Simulation summary

According to HSE06 hybrid DFT, Ca2Pt2Cd in Immm has a N(E) within ~0.4 eV of E_F of 0.325 states/eV per atom.
According to rMS-RPBEl, FeMn4 in I4/m has a N(E) within ~0.4 eV of E_F of 1.353 states/eV per atom, a spin polarization near E_F of 47.81 % and a largest atomic spin magnetic moment of 2.242 Bohr magnetons.
According to HSE06 hybrid DFT, ZnAuSr in Pnma has a N(E) within ~0.4 eV of E_F of 0.490 states/eV per atom.
At the r2SCAN meta-GGA level, Y3MgC in Pm-3m shows a N(E) within ~0.4 eV of E_F of 0.911 states/eV per atom.
At the DFT (PBEsol) level, Ag2In in Cmcm shows a N(E) within ~0.4 eV of E_F of 0.274 states/eV per atom.
According to r2SCAN meta-GGA, Bi4Pb2ZnMg in P4/mmm (periodic 1/1 multilayer) has a N(E) within ~0.4 eV of E_F of 0.471 states/eV per atom.
According to vdW-DF-cx, In2Rh in P4/mmm has a N(E) within ~0.4 eV of E_F of 0.505 states/eV per atom.
At the r2SCAN meta-GGA level, Co3V in Pm-3m shows a N(E) within ~0.4 eV of E_F of 0.815 states/eV per atom.
According to r2SCAN meta-GGA, Ir5WTi3Ta3 in Cmm2 (periodic 1/1 multilayer) has a N(E) within ~0.4 eV of E_F of 0.607 states/eV per atom.
According to DFT (PBEsol), Zr2Hf2C3S in Cmm2 (periodic 2/2 multilayer) has a N(E) within ~0.4 eV of E_F of 0.255 states/eV per atom.
At the r2SCAN meta-GGA level, Mo8NbTa in P4/n (periodic 2/2 multilayer) shows a N(E) within ~0.4 eV of E_F of 0.497 states/eV per atom.
At the r2SCAN meta-GGA level, AuAgTi2 in P2/m (periodic 4/4 multilayer) shows a N(E) within ~0.4 eV of E_F of 0.737 states/eV per atom, a spin polarization near E_F of 14.95 % and a largest atomic spin magnetic moment of 1.139 Bohr magnetons.
According to r2SCAN meta-GGA, Fe3Pt in Pmmn has a N(E) within ~0.4 eV of E_F of 0.818 states/eV per atom, a spin polarization near E_F of -67.98 % and a largest atomic spin magnetic moment of 2.936 Bohr magnetons. When Fe3Pt (Pm-3m) is measured, the ordered moment is 2.7 μB (for Fe).
At the HSE06 hybrid DFT level, Mg4CdZnTi2 in P4/mmm (periodic 2/2 multilayer) shows a N(E) within ~0.4 eV of E_F of 0.604 states/eV per atom.
According to HSE06 hybrid DFT, Pd3Cu3Co2 in Pmmn (periodic 2/2 multilayer) has a N(E) within ~0.4 eV of E_F of 0.313 states/eV per atom, a spin polarization near E_F of -19.65 % and a largest atomic spin magnetic moment of 2.580 Bohr magnetons.
At the DFT (PBEsol) level, BiHg2SbAs2 in Pc (periodic 2/2 multilayer) (remark: doubtful: the k-mesh, or the interpolation on it, may be too coarse) shows a N(E) within ~0.4 eV of E_F of 0.283 states/eV per atom.
According to DFT (PBEsol), BaPd2Ga in R-3m has a N(E) within ~0.4 eV of E_F of 0.467 states/eV per atom.
At the r2SCAN meta-GGA level, LaAuInGa2 in Imm2 shows a N(E) within ~0.4 eV of E_F of 0.290 states/eV per atom.
According to HSE06 hybrid DFT, IrTaP in Pnma has a N(E) within ~0.4 eV of E_F of 0.498 states/eV per atom.
At the N12 level, Y10CP in R-3m (periodic 1/1 multilayer) shows a N(E) within ~0.4 eV of E_F of 1.319 states/eV per atom.
At the r2SCAN meta-GGA level, Fe7ZrHf in Cm (periodic 1/1 multilayer) shows a N(E) within ~0.4 eV of E_F of 0.593 states/eV per atom, a spin polarization near E_F of -21.56 % and a largest atomic spin magnetic moment of 2.546 Bohr magnetons.
At the optPBE-vdW level, purple plague (AuAl2) in Fm-3m shows a N(E) within ~0.4 eV of E_F of 0.307 states/eV per atom.
At the DFT (PBEsol) level, Heusler GaMnCo2 in Fm-3m shows a N(E) within ~0.4 eV of E_F of 0.708 states/eV per atom, a spin polarization near E_F of 59.29 % and a largest atomic spin magnetic moment of 2.658 Bohr magnetons. As measured, it has an ordered moment of 3 μB (L21, for Mn).
According to r2SCAN meta-GGA, AuCdTi2 in P4mm (periodic 1/1 multilayer) (remark: doubtful: the average over energy may be far from the value at the Fermi level itself, and can even change the other way) has a N(E) within ~0.4 eV of E_F of 0.731 states/eV per atom.
According to HSE12s+SOC, InAg in Pnma has a N(E) within ~0.4 eV of E_F of 0.284 states/eV per atom.
At the DFT (PBEsol) level, MoPdCoNiGe2 in P4mm (1 + 1 superlattice) (remark: doubtful: the average over energy may be far from the value at the Fermi level itself, and can even change the other way) shows a N(E) within ~0.4 eV of E_F of 0.886 states/eV per atom.
According to rMS-RPBEl, YCaSeS in P4/mmm (periodic 1/1 multilayer) has a N(E) within ~0.4 eV of E_F of 0.297 states/eV per atom.
At the DFT (PBEsol) level, Pd4Ag2AlGa in Pmmm (2 + 2 superlattice) shows a N(E) within ~0.4 eV of E_F of 0.292 states/eV per atom.
According to r2SCAN+rVV10, TaHfSi in Pnma has a N(E) within ~0.4 eV of E_F of 0.498 states/eV per atom.
At the r2SCAN meta-GGA level, MoCrNbTaC2 in P3m1 (periodic 1/1 multilayer) shows a N(E) within ~0.4 eV of E_F of 0.447 states/eV per atom.
At the DFT (PBEsol) level, PtAg2 in P-3m1 shows a N(E) within ~0.4 eV of E_F of 0.361 states/eV per atom.
According to DFT (PBEsol), InScTe2 in P-3m1 (periodic 1/1 multilayer) has a N(E) within ~0.4 eV of E_F of 0.202 states/eV per atom.